Calculated properties

Compound; Symmetry; Case; Method; Remark; Result; measured
CaAl2Si2; P-3m1, no. 164; -; r²SCAN; -; "density 2.37 g/cm³; energy above competing phases -71 meV/atom; states at Fermi level 0.09 per eV per atom"; -
Ti3Cu3O(111) slab; Fd-3m, no. 227; -; r²SCAN; on the Ti side of (111), with the saddle 0.29 eV below the gas; barrier to splitting gaseous H2 in r2SCAN 0 eV; -
cubic LaGaO3; -; -; HSE06; -; theoretical least direct gap 4.99 eV; LaGaO3 (orthorhombic perovskite, Pnma): band gap 4.4 eV
Zr2Fe3Al; P6_3/mmc, no. 194; -; r²SCAN+rVV10; -; volume 15.1 Å³/atom; -
AlB2-type MgB2; P6/mmm; -; r²SCAN+rVV10; -; "density 2.67 g/cm³; cohesive energy 4.99 eV/atom; states at Fermi level 0.217 per eV per atom"; density 2.62 g/cm³ (theoretical (X-ray) density), cohesive energy 323.3 kcal/mol (derived from the formation enthalpy)
NiTiTe2(010) slab; Cmce, no. 64; no spin; r²SCAN+rVV10; -; surface energy 0.19 J/m2; -
double perovskite NaBa2ReO6; -; -; HSE06; -; theoretical least direct gap 3.35 eV; -
Ag2CdGeSe4(103) slab; I-4, no. 82; -; r²SCAN+rVV10; -; surface energy 0.52 J/m2; -
τ-Ti3Co20B6; -; -; r²SCAN; -; "density 8.05 g/cm³; energy above competing phases 77 meV/atom; cohesive energy 5.29 eV/atom; states at Fermi level 0.58 per eV per atom"; -
Ag3NSeO3; R3c; -; r²SCAN; -; "density 6.46 g/cm³; energy above competing phases 327 meV/atom; cohesive energy 3.15 eV/atom"; -
GeSe2; P4_2/nmc, no. 137; gap: HSE06, wavelength: 589, thickness: 500; an independent-particle absorption spectrum (r²SCAN, shifted to HSE06's gap); -; "theoretical height of the onset of absorption above the band gap 0.18 eV; refractive index at 589 nm 2.98; birefringence at 589 nm 0.366"; GeSe2 (phase not stated): refractive index 3.32 (at 589 nm, greatest principal value)
Mg4TeSe2S; P-4m2; -; vdW-DF3-opt2; -; formation energy -1.21 eV/atom; -
SrIn2O4; Fd-3m, no. 227; -; r²SCAN; -; "density 5.96 g/cm³; energy above competing phases 60 meV/atom; cohesive energy 4.75 eV/atom"; -
hcp Cd; P6_3/mmc, no. 194; no spin; r²SCAN; -; formation energy 0.00 eV/atom; Cd (α): formation enthalpy -0.14 kcal/mol (298 K, relative to γ-Cd)
WMo2O6; P4_2/mnm, no. 136; -; r²SCAN+U; -; "shear modulus 79 GPa; Young's modulus 210 GPa"; -
Sc5N4; R-3m, no. 166; -; r²SCAN; -; "elongation of the equilibrium shape 1; flatness of the equilibrium shape 1.05; mean surface energy of the equilibrium shape 1.37 J/m²; formation energy of a 5 nm particle -1.782 eV per atom"; -
příbramite (CuSbSe2); Pnma; -; r²SCAN; -; "shear modulus 23 GPa; Young's modulus 59 GPa"; Young's modulus 53 GPa
Ir3Zn5; Cmmm; -; r²SCAN; -; "shear modulus 66 GPa; Young's modulus 177 GPa"; -
RbLiMoO4; Cc; (11-3) surface; r²SCAN+rVV10; -; surface energy 0.45 J/m2; -
NdAsO4; P21/c; start: r²SCAN; GW (G0W0@r²SCAN); 4f levels left out; theoretical band gap 7.14 eV; -
Mg8FeAl15O32; R-3m, no. 166; -; r²SCAN; -; "shear modulus 104 GPa; Young's modulus 267 GPa"; -
Bi7Si8BO28; C2, no. 5; -; r²SCANh; -; "theoretical least direct gap 3.72 eV; theoretical band gap with spin-orbit coupling 3.23 eV; density 6.09 g/cm³; energy above competing phases 128 meV/atom"; -
perovskite CdVO3; Pnma; (121) surface; r²SCAN; perhaps lowered by a distortion; surface energy 0.87 J/m2; -
ThHf2N4; Pnma, no. 62; neutral N vacancy (V_N), N-rich; r²SCAN; -; formation energy 2.46 eV; -